DFT results

With WC, we obtain for TiTaAl2 (Pmmm) a calculated energy band gap of 0.00 eV.
Calculations on tetragonal TiRuGe (No. 129) with PET-MAD-S 1.6 (machine-learned potential) yield a compression modulus of 151 GPa.
With r2SCAN, we obtain for rhombohedral CsO3Cl (No. 160) a cell volume per atom of 19.4 A^3/atom. In the lab, CsO3Cl (R3m) shows a volume of 19.67 Å³/atom (298 K, diffraction).
With HSEsol, we obtain for 3R-CuAlO2 (at 8 GPa) a calculated min. direct gap of 3.862 eV.